ordered Na₀.₇₅Li₀.₂₅S (P3m1, #156), point defect N_S (site 4 of 8), 12.5% N substitution; PBE+D3; net spin moment of the cell: 1 μB; largest spin moment on one atom: 0.425 μB
Pd6Si2Ge (P-6); MACE-MPA-0 (machine-learned potential); formation energy: -0.65 eV/atom
Pd₃PtGe₂Si₂ (Pm, #6); PBEsol; formation energy: -0.58 eV/atom
CrB-type CaSi; PBEsol; volume: 23.1 Å³/atom; vs measured: volume 24.22 Å³/atom (diffraction)
Pt₂Si₃(112̄0) slab (P6₃/mmc, #194), 7.9-Å-thick slab; PBE (remark: doubtful); density of states within about 0.2 eV of the Fermi level: 0.328 states/eV per atom
SnBeS₂ (Cm, #8), two-dimensional structure, 4-layer stack; PBE+D3(BJ) (remark: doubtful); electron affinity: 4.72 eV
InGaSSe (Cm); PET-OMAD-S+D3(BJ) (machine-learned potential) (remark: without LO-TO splitting); highest zone-center phonon frequency: 320 cm-1
ordered Mg₀.₅Zn₀.₅O (R3̄m, #166), neutral point defect V_O, 28-atom supercell, elemental reference states; SevenNet-0 (machine-learned potential); formation energy: 5.66 eV
HfSn(001) slab (P2₁3, #198), 8.4-Å-thick slab; PBEsol; mean distance to the nearest neighbour: 2.901 Å; distance between the film's outermost nuclei: 6.522 Å; shortest distance between two atoms: 2.882 Å
W2S3Se (Cm), sheet, 3 layers; rev-vdW-DF2 (remark: doubtful); electron affinity: 3.78 eV
AuAlO2 (R-3m), (11-20) surface, 5.8 Å film; PBEsol; electron affinity: 4.01 eV
SiC(100) slab (C2/m, #12), 10.0-Å-thick slab; r2SCAN+D3(BJ); electron affinity: 3.36 eV; vs measured: SiC (4H, P63mc): electron affinity 3.2 eV
TaTiC₂ (P4/mmm, #123); PBE; lattice constant a: 3.123 Å; lattice constant c: 4.409 Å
Zn3V2O8 (Cmce), Li substituting for Zn (site 1 of 2), 1 in 6; PBE; lattice constant a: 6.136 Å; lattice constant b: 11.73 Å; lattice constant c: 8.325 Å; mean distance from the doped site to its 6 nearest neighbours: 2.181 Å; change in volume per atom: -0.664 %
ZrMn₄Al₈ (I4/mmm, #139); PET-OMat-S (machine-learned potential); shear modulus (Hill average): 84.36 GPa; Young's modulus (Hill average): 206.4 GPa; elastic constant C11: 282.7 GPa; elastic constant C12: 44.38 GPa; elastic constant C13: 63.46 GPa; elastic constant C33: 215.2 GPa
wurtzite InN (P63mc), (10-10) surface, 12.4 Å film; PET-MAD-S 1.6 (machine-learned potential); surface energy: 1.40 J/m2
InAlSbBi (R3m, #160); PBE (remark: doubtful); shear modulus (Hill average): 19.96 GPa; Young's modulus (Hill average): 50.89 GPa; elastic constant C11: 67.39 GPa; elastic constant C12: 25.86 GPa; elastic constant C13: 19.69 GPa; elastic constant C33: 73.95 GPa
hcp Sr (P63/mmc), (10-10) surface, 3.6 Å film; PBEsol; mean distance to the nearest neighbour: 4.148 Å; distance between the film's outermost nuclei: 0.931 Å; shortest distance between two atoms: 4.148 Å
Ni₃Zn₂Sn₂ (C2/m, #12); LDA; volume: 15.3 Å³/atom
LaCoCuSi₂ (I4̄m2, #119), point defect Mn_Co, 1 out of 5; PBEsol; density of states within about 0.4 eV of the Fermi level: 0.701 states/eV per atom; spin polarisation near the Fermi level: -22.22 %; net spin moment of the cell: 6.116 μB; largest spin moment on one atom: 2.998 μB
PdNi₂(112̄0) slab (P3̄m1, #164), 6.6-Å-thick slab; vdW-DF-cx (remark: doubtful: it includes the strain energy of another functional's geometry); surface energy: 2.52 J/m2
chalcopyrite ZnSiP2 (I-42d); HSE06@PBE; computed smallest direct gap: 2.052 eV; vs measured: smallest direct gap 2.96 eV (300 K, electroreflectance)
Ti₂CrN₃ (P3̄m1, #164); MACE-MPA-0 (machine-learned potential); volume: 9.1 Å³/atom
AlCu (P4/mmm, #123), neutral point defect V_Cu, supercell size: 32 atoms; r²SCAN; mean outward shift of the defect site's first shell of neighbours: -0.028 Å; largest shift of a host atom: 0.146 Å
Zn₂PbGeO₄, two-dimensional structure; HSEsol; computed band gap: 2.82 eV
AgIn (C2/m), (100) surface, 12.2 Å film; PBE; mean distance to the nearest neighbour: 2.970 Å; distance between the film's outermost nuclei: 10.51 Å; shortest distance between two atoms: 2.907 Å
Pt2GeSi (Pmn21), (100) surface, 5.5 Å film; PET-OMAD-S (machine-learned potential); surface energy: 1.51 J/m2
PtNiSi (F4̄3m, #216); LDA (remark: doubtful: it includes the strain energy of another functional's geometry); formation energy: -0.57 eV/atom
cubic CdF₂(110) slab, 11.2-Å-thick slab; PBE; ionization energy: 7.08 eV; vs measured: CdF2 (Fm-3m): ionisation energy 11.7 eV (photoemission threshold, Ar-sputtered and annealed surface, UPS)
GeSi₂N₄(010) slab (P2₁/m, #11), 5.9-Å-thick slab; LDA; mean distance to the nearest neighbour: 1.679 Å; distance between the film's outermost nuclei: 4.912 Å; shortest distance between two atoms: 1.602 Å
ordered Ge₀.₇₅Si₀.₂₅(110) slab (C2/m, #12), H-terminated 11.4 Å slab; PBEsol; computed smallest direct gap: 1.020 eV
B1 YS; LDA (VWN); computed band gap: 0.00 eV; vs measured: band gap 0 eV (a metal, no gap)